Formula & Symmetry & measured & Method & Volume per atom [Å^3/atom] \\
\hline
In4AlP5 & Imm2 & - & DFT-PBE & 25.2 \\
Y3NiPd2Al3 & P-6 & - & MACE-MPA-0 (machine-learned potential) & 19.8 \\
NaCl-type lutetium(III) nitride & - & volume 13.53 Å³/atom (diffraction) & MACE-MPA-0 (machine-learned potential) & 13.3 \\
α-elemental tin & Fd-3m & volume 34.19 Å³/atom (diffraction) & GFN1-xTB (tight binding) & 34.4 \\
K3SbO4 & P2/c & - & MACE-MPA-0+D3(BJ) (machine-learned potential) & 16.3 \\
indium monoantimonide & - & volume 33.85 Å³/atom (diffraction) & DFT-PBE & 36.9 \\
TaNS & P4/nmm & - & DFT-PBEsol & 12.6 \\
molybdenum & - & volume 15.58 Å³/atom (diffraction) & SevenNet-0 (machine-learned potential) & 15.9 \\
Bi3SbS2TeSe3 & Cm & - & optB88-vdW & 29.8 \\
Ga3Al2As5 & R3m & - & DFT-PBE & 23.7 \\
RuIrZnSn & P4mm & - & DFT-PBEsol & 14.9 \\
AuGaGeSe4 & I-4 & - & DFT-PBE & 25.9 \\
D019 Fe3Ga & - & Fe3Ga (Pm-3m): volume 12.67 Å³/atom (diffraction) & PET-OMat-S (machine-learned potential) & 12.2 \\
MgAl & Pmma & - & MACE-MPA-0 (machine-learned potential) & 19.3 \\
Ca12Bi2PSb3O3 & Fmm2 & - & SevenNet-0+D3(BJ) (machine-learned potential) & 24.6 \\
PtNiAl2 & P4/mmm & - & SevenNet-l3i5 (machine-learned potential) & 13.4 \\